Calculated properties

Formula, Space group, Theory, V/N [Å³ per atom], experimental value
BeSiO3, C2221, DFT-r2SCAN, 9.3, -
Al2FeZr6, P-62m, DFT-PBEsol, 19.5, volume = 20.29 Å³/atom (diffraction)
Li2Nd2Si3, Cmcm, DFT-PBE, 19.9, -
NbZrN, P4/nmm, DFT-r2SCAN, 14.5, -